{"compound": "Sr2ZrTiO6", "space_group": "I4/m", "method": "CHGNet 0.3.0 (machine-learned potential)", "atomic volume [Å3/atom]": 13}
{"compound": "lithium niobate-type MgO3Ti", "method": "DFT (PBEsol)", "remark": "without LO-TO splitting", "maximum zone-center phonon frequency (no LO-TO splitting) [cm^-1]": 782, "lab value": "MgO3Ti (R-3): highest zone-centre phonon 714 cm⁻¹ (powder, 293 K, Raman spectroscopy)"}